Calculated properties

r²SCAN+rVV10 run on BeB2C2 [Pmmn] finished: volume = 7.8 Å³/atom
r2SCAN run on TiPN3 [C2/c], no spin finished: volume = 10.5 Å³/atom
r2SCAN run on Fe2Ni7 [P-31m] finished: volume = 10.8 Å³/atom
r2SCAN run on OsSn [P213] finished: volume = 17.4 Å³/atom
r2SCAN run on In-Sn compound In3Sn [C2/m] finished: volume = 26.6 Å³/atom
r2SCAN run on gamma-titanium aluminide finished: volume = 16.1 Å³/atom
r2SCAN run on Mn6SiB2 [Immm] finished: volume = 10.5 Å³/atom
r2SCAN run on Sc2WO6 [P42/mnm] finished: volume = 11.7 Å³/atom
r2SCAN run on Tl2HgSiSe4 [I-42m] finished: volume = 27.7 Å³/atom
r2SCAN run on L21 Ni2VGa finished: volume = 11.8 Å³/atom; vs observed: volume = 12.23 Å³/atom (diffraction)
r2SCAN run on CaRuO3 [Pnma] finished: volume = 11.3 Å³/atom; vs observed: volume = 11.29 Å³/atom (diffraction)
r2SCAN run on thulium copper silicide (Tm3CuSi3) [C2/m] finished: volume = 19.0 Å³/atom
r2SCAN run on silver zinc gallium sulfide (AgZnGaS3) [Cm] finished: volume = 20.9 Å³/atom
r2SCAN run on C1b MnNiSb finished: volume = 17.0 Å³/atom; vs observed: volume = 17.35 Å³/atom (diffraction)
HSE06 run on copper scandium sulfide (CuSc5S8) [F-43m] finished: volume = 21.2 Å³/atom
r2SCAN run on GeSiO4 [P3_121] finished: volume = 13.1 Å³/atom